Computed values

Q: What does GGA-PBEsol give for PbGe₅C₂ (P3m1, No. 156) (at 8 GPa)?
A: The lattice parameter a is 3.201 angstrom, the c-axis lattice parameter is 14.69 angstrom, the ρ is 7.574 g/cc, the average nearest-neighbour interatomic distance is 2.189 angstrom, the d_min(Pb–first shell) is 2.814 angstrom and the longest Pb bond length in the first coordination shell is 3.201 angstrom.

Task: estimate the GGA-PBEsol result for LiCu₂P₂ (I4/mmm, No. 139).
Answer: lattice parameter a 3.841 angstrom, c-axis lattice parameter 9.441 angstrom, ρ 4.673 g/cc and average nearest-neighbour interatomic distance 2.365 angstrom
In the lab, it shows a = 3.887, c = 9.55 Å (diffraction).

Q: What does r²SCAN give for RbKS₃ (Cmc2₁, No. 36)?
A: The lattice parameter a is 7.518 angstrom, the b-axis length is 10.02 angstrom, the c-axis lattice parameter is 7.634 angstrom, the ρ is 2.549 g/cc and the average nearest-neighbour interatomic distance is 2.544 angstrom.

Q: What does GGA-PBEsol give for YRh₂ (Fd-3m, No. 227)?
A: The lattice parameter a is 7.442 angstrom, the ρ is 9.498 g/cc and the average nearest-neighbour interatomic distance is 2.783 angstrom.
In the lab, YRh2 (Fd-3m) shows a = 7.488 Å (C15 Cu2Mg type).

Q: What does PBE+D3(BJ) give for VSeTe (P-6m2, No. 187) (P-6m2 order with 30% unlike pairs)?
A: The lattice parameter a is 3.405 angstrom, the c-axis lattice parameter is 12.73 angstrom, the ρ is 6.689 g/cc and the average nearest-neighbour interatomic distance is 2.583 angstrom.

Q: What does PBE+D3(BJ) give for ZnSiN₂ (P-6m2, No. 187)?
A: The lattice parameter a is 3.137 angstrom, the c-axis lattice parameter is 5.404 angstrom, the ρ is 4.381 g/cc and the average nearest-neighbour interatomic distance is 1.811 angstrom.

Q: What does GGA-PBEsol give for C49 TiSi₂ (-0.75% uniaxial strain along [010])?
A: The lattice parameter a is 3.523 angstrom, the b-axis length is 13.25 angstrom, the c-axis lattice parameter is 3.559 angstrom, the ρ is 4.160 g/cc, the average nearest-neighbour interatomic distance is 2.487 angstrom and the d_min(Si–first shell) is 2.393 angstrom.
Measurements on TiSi2 (Cmcm) find a = 3.55, b = 13.49, c = 3.55 Å (film, X-ray diffraction, on the paper's own axes). Measurements on unstrained TiSi2 (C49, Cmcm) find a density of 3.85 g/cm³ (X-ray).

Task: estimate the GGA-PBEsol result for HfZrTi2Se8 (Pmm2) (+1% biaxial strain in the (001) plane).
Answer: lattice parameter a 5.222 angstrom, b-axis length 5.224 angstrom, c-axis lattice parameter 10.44 angstrom, ρ 5.815 g/cc, average nearest-neighbour interatomic distance 2.548 angstrom and d_min(Se–first shell) 2.462 angstrom